[r2SCAN] ordered NiGaS₂Br₁.₅Cl₀.₅, 2D slab: average DOS within approximately ±0.4 eV of the Fermi level = 0.327 states/eV per atom, largest local magnetic moment (spin contribution) = 0.181 μB, enthalpy of mixing from the two-dimensional end members NiGaS₂Br₂ and NiGaS₂Cl₂ of the same structure type = 4.666 meV per atom
[r2SCAN] Mg2Zn4S3Se3 (P3m1), Cu substituting for Zn (site 2 of 4), 1 in 12: ΔE_sub = 2.1 eV
[PBE] rhombohedral Nb₄C₃ (R3m, No. 160), (112̄0) surface, film thickness 7.8 Å (remark: doubtful: it includes the strain energy of another functional's geometry): γ_surf = 3.1 J/m²
[PBEsol] tetragonal Pb₅SnO₈ (P4₂2₁2, No. 94): volume = 18 Å3/atom
[HSEsol] anti-CdCl2-type Cs₂O, (112̄0) surface, film thickness 6.2 Å: computed minimum direct band gap = 1.735 eV [measured: bulk Cs2O (R-3m): smallest direct gap = 2.2 eV (powder, 4.2 K, optical absorption)]
[PBE+D3(BJ)] rhombohedral ZnSiN₂ (R3m, No. 160): computed maximum bandgap in the neighbourhood of the Fermi energy = 0.694 eV, computed energy of the lowest unoccupied state relative to the highest occupied state = 0.694 eV
[PBE+D3(BJ)] TaMo3S8 (P-6m2), As substituting for S (site 1 of 4), 1 in 24: average DOS within approximately ±0.4 eV of the Fermi level = 0.209 states/eV per atom
[HSE06@PBE] MgO (Fm-3m), (110) surface, 8.9 Å film: computed minimum direct band gap = 3.673 eV [measured: bulk MgO (rock salt, Fm-3m): band gap = 7.7 eV]
[PBEsol] BiSbSe₂Te, neutral Va_Sb in a sheet, 20-atom supercell, referenced to the pure elements: formation enthalpy = 2.5 eV
[WC] monoclinic Zr₅HfCN₅ (Cm, No. 8) (remark: doubtful: it includes the strain energy of another functional's geometry): E_form = -2.0 eV/atom
[PBEsol] tetragonal ordered CaCd₃Si₀.₅Ge₀.₅ (P4mm, No. 99): volume = 23 Å3/atom
[r2SCAN] TaNbAs2 (Imm2): E_form = -0.7 eV/atom
[SevenNet-0 (machine-learned potential)] tetragonal HfGeZr₂O₈ (P4̄2m, No. 111): volume = 11 Å3/atom
[PBE] cubic ordered LiMg₀.₅Cd₀.₅ (Fm3̄m, No. 225): unit-cell edge length a = 6.693 Å, theoretical density = 3.337 g/cm3, mean nearest-neighbour distance = 2.898 Å, minimum atomic pair distance r_min = 2.898 Å
[r2SCAN+D3(BJ)] orthorhombic CsCl (Cmmm, No. 65), S_Cl, biaxial ε∥ = -3% on (110), 25% S: computed maximum bandgap in the neighbourhood of the Fermi energy = 3.254 eV, computed energy of the lowest unoccupied state relative to the highest occupied state = 0.163 eV [measured: undoped CsCl (Pm-3m): band gap = 8.3 eV]
[r2SCAN] rhombohedral ordered MgIn₀.₅Ga₁.₅O₄ (R3̄m, No. 166), neutral Oᵢ, 28-atom supercell, referenced to the pure elements (remark: doubtful: it includes the strain energy of another functional's geometry): formation enthalpy = 2.0 eV
[LDA] shandite-type Pb₂Co₃S₂, Al_Pb (8-fold site), with 12.5% aluminum: average DOS within approximately ±0.4 eV of the Fermi level = 0.652 states/eV per atom, spin polarisation in the vicinity of the Fermi level = 2.66 %, total magnetic moment per cell = 1.546 μB, largest local magnetic moment (spin contribution) = 0.133 μB
[vdW-DF-cx] zinc-blende Si₀.₅Ge₀.₅ (F4̄3m, No. 216), (110) surface, hydrogen-terminated film, 3.9 Å thick: E_surf with the bulk solid and H₂ molecules as reference states = 0.280 J/m²
[PBEsol] tetragonal YC2 (I4/mmm), Sc substituting for Y, 1 in 8: average DOS within approximately ±0.4 eV of the Fermi level = 0.264 states/eV per atom
[r2SCAN] ilmenite-type TiZnO₃, (101̄1) surface, film thickness 8.4 Å: computed minimum direct band gap = 3.153 eV [measured: bulk TiZnO3 (R-3): band gap = 3.1 eV]
[HSE06@PBE] rhombohedral AlGaO₃ (R32, No. 155): computed energy band gap = 6.2 eV [measured: AlGaO3 (alloy, R-3c): band gap = 6.45 eV (film, XPS energy-loss onset)]
[optB86b-vdW] monoclinic ReMoS₂Te₂ (Cm, No. 8), 2D slab, 2L: average DOS within approximately ±0.2 eV of the Fermi level = 0.431 states/eV per atom
[mBJ] trigonal ordered Mg₀.₅Cd₀.₅S (P3m1, No. 156): computed maximum bandgap in the neighbourhood of the Fermi energy = 3.362 eV, computed energy of the lowest unoccupied state relative to the highest occupied state = 3.362 eV
[LDA] orthorhombic InAgS₂, (010) surface, film thickness 12.3 Å (remark: doubtful: it includes the strain energy of another functional's geometry): γ_surf = 0.5 J/m²